DFT results

BEEF-vdW predicts that K₃EuBi₂S₆ (C2/m) has a magnetization M of 0.50 Bohr magnetons per atom.
LAK predicts that L12 CrNi₃ (+1% uniaxial strain along [001]) has a magnetization M of 1.08 Bohr magnetons per atom.
AM05 predicts that Mn₄Rh₄BiSb₃ (P-43m) has a magnetization M of 1.15 Bohr magnetons per atom.
LDA gives TiAuAg2 (I4/mmm) a magnetization M of 0.02 Bohr magnetons per atom.
HISS predicts that D019 Fe₃Sn (P6₃/mmc) (+3.6% shear strain between [11-20] and [0001]) has a magnetization M of 2.22 Bohr magnetons per atom. Measurements on unstrained Fe3Sn (P63/mmc) find a saturation moment per atom of 1.7 μB (single crystal, 2 K, SQUID magnetometry).
HSE06 gives Ca₂CoNi₂ (C2/m) (remark: not the ground state) a magnetization M of 0.00 Bohr magnetons per atom.
r2SCAN+rVV10 predicts that VFeF₆ (R-3) has a magnetization M of 0.38 Bohr magnetons per atom.
HSE06 gives La₂FeZnO₆ (R-3) (at 20 GPa) a magnetization M of 0.20 Bohr magnetons per atom.
GGA-PBEsol gives Zr₂CrMn₂Fe (C2/m) (remark: doubtful) a magnetization M of 0.44 Bohr magnetons per atom.
HSE06 predicts that Mn₄Pd₄BiSb₃ (P-43m) has a magnetization M of 1.43 Bohr magnetons per atom.
GGA-PBEsol predicts that MoCo8 (I4/mmm) has a magnetization M of 1.00 Bohr magnetons per atom.
AM05 predicts that MnNi₃ (R-3m) has a magnetization M of 1.20 Bohr magnetons per atom. When MnNi3 (Cu3Au type, Pm-3m) is measured, the saturation moment per atom is 1.1 μB (0 K, ordered).
PBEsol+SOC predicts that PtMn (P4/mmm) (+2.25% biaxial strain in the (110) plane, other dimensions held) has a magnetization M of 0.00 Bohr magnetons per atom.
GGA-PBEsol gives AlB2-type MnB₂ (+1.5% uniaxial strain along [1-100]) a magnetization M of 0.00 Bohr magnetons per atom. Experimentally, unstrained MnB2 (P6/mmm) has a saturation moment per atom of 0.19 μB (per Mn atom, corrected for Mn3B4 impurity).
LDA+U gives SrCuCl₄ (I4/mcm) (remark: not the ground state) a magnetization M of 0.17 Bohr magnetons per atom.
r²SCAN predicts that Heusler MnCo₂Sn (-3% biaxial strain in the (001) plane) has a magnetization M of 1.29 Bohr magnetons per atom. In experiments on unstrained MnCo2Sn (Fm-3m), the saturation moment per atom is 1.258 μB (5 K, SQUID magnetometry).
GGA-PBEsol gives MgGdSc2Pt2 (C2/m) a magnetization M of 1.21 Bohr magnetons per atom.
r²SCAN predicts that PdNi₂Ga (P4/mmm) has a magnetization M of 0.23 Bohr magnetons per atom.
r2SCAN+rVV10 predicts that CuNiO₂ (C2/m) (+1% biaxial strain in the (001) plane, other dimensions held) (remark: doubtful) has a magnetization M of 0.25 Bohr magnetons per atom.
OFR2 gives MnFe₂Pt (I4/mmm) (remark: not the ground state) a magnetization M of 2.24 Bohr magnetons per atom.
SOGGA predicts that PuCl₃ (P6₃/m) (+3% biaxial strain in the (0001) plane) has a magnetization M of 1.25 Bohr magnetons per atom.
WC predicts that Sc3Co2Ga (P4/mmm) has a magnetization M of 0.13 Bohr magnetons per atom.
SCAN predicts that Ni₇Hg (Fm-3m) has a magnetization M of 0.56 Bohr magnetons per atom.
optB88-vdW gives InTi₃Ag₂ (P4/mmm) (remark: doubtful) a magnetization M of 0.21 Bohr magnetons per atom.